First-principles data

ZrGe5N8 (space group No. 82)
functional: PET-MAD-S 1.6 (machine-learned potential)
volume: 12.0 Å³ per atom

La2GeI2 (space group No. 12)
functional: HSE06+D3
volume: 38.1 Å³ per atom
experiment: La2GeI2 (P-3m1): volume 37.29 Å³/atom (diffraction)

ZnAlPS (space group R3m)
functional: r2SCAN+D3(BJ)-ATM
volume: 19.8 Å³ per atom

dihafnium nitride (space group No. 164)
functional: r2SCAN+SOC
volume: 15.5 Å³ per atom

silver metaborate (space group No. 15)
functional: HSE06 hybrid DFT
volume: 12.6 Å³ per atom

Hg2AlIn7Sb8Te2 (space group No. 6)
functional: PET-OMAD-S (machine-learned potential)
volume: 34.0 Å³ per atom

tantalum diselenide (space group No. 63)
functional: r2SCAN+D3(BJ)
volume: 22.3 Å³ per atom
experiment: TaSe2 (P63/mmc): volume 21.67 Å³/atom (diffraction)

Mn4Ni5PdCu2 (space group No. 107)
functional: r2SCAN meta-GGA
volume: 12.3 Å³ per atom

Be4CdTe5 (space group No. 119)
functional: r2SCAN meta-GGA
volume: 24.9 Å³ per atom

La3InSn3 (space group No. 12)
functional: r2SCAN meta-GGA
volume: 30.8 Å³ per atom

MnRhSb (space group No. 216)
functional: BEEF-vdW
volume: 19.3 Å³ per atom
experiment: volume 19.34 Å³/atom (diffraction)

HfZr2Ru9C3 (space group No. 164)
functional: r2SCAN meta-GGA
volume: 13.5 Å³ per atom

NbMo8 (space group No. 139)
functional: GGA-PBEsol
volume: 15.5 Å³ per atom

MnCo3 (space group No. 187)
functional: MEAM (force field)
volume: 11.3 Å³ per atom

MgGa2GeO6 (space group No. 15)
functional: HSE06 hybrid DFT
volume: 11.9 Å³ per atom

lead hafnate (space group No. 12)
functional: PET-MAD-S 1.6 (machine-learned potential)
volume: 15.2 Å³ per atom
experiment: PbHfO3 (Pbam): volume 13.97 Å³/atom (diffraction)

SbGaTe3 (space group P21/m)
functional: HSE06+D3
volume: 33.6 Å³ per atom

Li6Ba4TaNbN8 (space group No. 5)
functional: GGA-PBEsol
volume: 15.0 Å³ per atom

Hg2SiS4 (space group No. 121)
functional: HSE06 hybrid DFT
volume: 25.0 Å³ per atom

Mo5S7SeTe2 (space group No. 8)
functional: rVV10
volume: 20.5 Å³ per atom

SrLa2Ag (space group P4mm)
functional: r2SCAN meta-GGA
volume: 35.1 Å³ per atom

Cr2Fe (space group No. 69)
functional: r2SCAN meta-GGA
volume: 11.3 Å³ per atom

BeAg2SiTe4 (space group I-4)
functional: LAK
volume: 29.8 Å³ per atom

Sn3Ge3N8 (space group Imm2)
functional: GGA-PBEsol
volume: 11.6 Å³ per atom